How well do first-principles methods describe C2H6N4S (P-1)?

Volume
- calculated, r2SCAN+rVV10: 10.36 Å³/atom
- lab: 10.90 Å³/atom (100 K, diffraction)